With r2SCAN, we obtain for TiAu6 (space group Pnma) a calculated band gap of 0.00 eV.
With r2SCAN+rVV10, we obtain for Ge5C2F2 (space group P-3m1) a calculated band gap of 0.00 eV.
With HSE06, we obtain for chalcopyrite ZnGeSb2 a calculated band gap of 0.59 eV.
Calculations on Th3SbAs3 (space group P4/nmm) with r2SCAN+rVV10 yield a calculated band gap of 0.00 eV.
Calculations on NiAuTe (space group C2/m) with r2SCAN+rVV10 yield a calculated band gap of 0.00 eV.
Calculations on Na2CdGeS4 (space group Pc) with r2SCAN+rVV10 yield a calculated band gap of 2.80 eV.
With HSE06, we obtain for CuAl2O4 (space group I4_1/amd) a calculated band gap of 3.04 eV.
Calculations on rutile-type ZrO2 (space group P4_2/mnm) with HSE06 yield a calculated band gap of 5.23 eV. Measurements on ZrO2 (phase not stated) find a band gap of 5.83 eV.
Calculations on Hf3Se (space group Cmcm) with r2SCAN yield a calculated band gap of 0.00 eV.
With HSE06, we obtain for RbAgPdSe2 (space group P2_1/m) a calculated band gap of 0.84 eV.
Calculations on AlMo3N5 (space group C2221) with r2SCAN yield a calculated band gap of 0.00 eV.
With GW (G0W0@r2SCAN), we obtain for SbAsS3 (space group P2_1/c) (start: r²SCAN) a calculated band gap of 3.02 eV. Measurements on SbAsS3 (amorphous) find an optical gap of 1.93 eV (film, 298 K, indirect allowed Tauc fit, as-prepared, optical transmission).
With r2SCAN, we obtain for VCu2Zn (space group Pmmm) a calculated band gap of 0.00 eV.
With HSE06, we obtain for Fe13Zr2O20 (space group I-4) a calculated band gap of 1.33 eV.
With r2SCAN+rVV10, we obtain for Bi2Se3 (space group Fd-3m) a calculated band gap of 0.63 eV. As measured, Bi2Se3 (tetradymite, R-3m) has a band gap of 0.27 eV (298 K).
With r2SCAN+rVV10, we obtain for ZnSn2Sb2 (space group Imma) a calculated band gap of 0.00 eV.
Calculations on Sb2B4O5F8 (space group P1) with HSE06 yield a calculated band gap of 6.55 eV.
With r2SCANh, we obtain for LiAgBeAl2S5 (space group P2_1) a calculated band gap of 4.15 eV.
With DD-r2SCANH, we obtain for TiO2 (space group P3_121) a calculated band gap of 6.68 eV. When TiO2 (phase not stated) is measured, the band gap is 3.0 eV (298 K).
Calculations on Li2AgBi (space group Pnma) with r2SCAN+D4 yield a calculated band gap of 0.00 eV.
Calculations on AlSI (space group Pca2_1) with G0W0 with spin-orbit coupling yield a calculated band gap of 4.87 eV.
Calculations on Sc2RhIr11Sn2B2 (space group P4/mmm) with HSE06 yield a calculated band gap of 0.00 eV.
With r2SCAN+rVV10, we obtain for Hf2SnO6 (space group Pbcn) a calculated band gap of 4.35 eV.
Calculations on Mo5S16 (space group P1) with HSE06 yield a calculated band gap of 1.95 eV.
Calculations on Ge2O3(TeO3) (space group P31m) with r2SCAN yield a calculated band gap of 2.55 eV.
With r2SCAN, we obtain for MnCo3 (space group P6_3/mmc) a calculated band gap of 0.00 eV.
With r2SCAN+rVV10, we obtain for rhombohedral AgBiSe2 (space group R-3m) a calculated band gap of 0.45 eV. Measurements on AgBiSe2 (P-3m1) find a band gap of 0.6 eV (at an unstated temperature).
Calculations on Fe7Al (space group R-3m) with r2SCAN yield a calculated band gap of 0.00 eV.
Calculations on anti-K2NiF4-type Ca4As2O with DD-r2SCANH with spin-orbit coupling yield a calculated band gap of 2.22 eV.
With r2SCAN, we obtain for ScIrS3 (space group P-1) a calculated band gap of 0.76 eV.
Calculations on AuScTe3 (space group P2_1/m) with r2SCAN+rVV10 yield a calculated band gap of 0.00 eV.
With r2SCANh, we obtain for LiZn2ScS4 (space group P-3m1) a calculated band gap of 2.62 eV.